[EAM (force field)] MgZrPd2 in Fm-3m: cell volume per atom = 18.3 Å3/atom
[LDA] BaSiF6 in R-3: cell volume per atom = 12.5 Å3/atom [measured: BaSiF6 (R-3m): volume 13.08 Å³/atom (diffraction)]